HSE06 hybrid DFT run on Ba₂MnO₃ [P3̄m1], external pressure of 8 GPa finished: V/N = 15.9 Å³ per atom; vs expt.: Ba2MnO3 (Cc) at ambient pressure: volume = 17.88 Å³/atom (diffraction)
DFT (PBEsol) run on CdZn3S3Se [Amm2] finished: V/N = 21.3 Å³ per atom
DFT (PBEsol) run on Cu₃Nb [Fm3̄m] finished: V/N = 13.0 Å³ per atom
SevenNet-l3i5 (machine-learned potential) run on CoFe₄Ni₁₅ [P4/mmm], uniaxial [110] strain of -2% finished: V/N = 10.9 Å³ per atom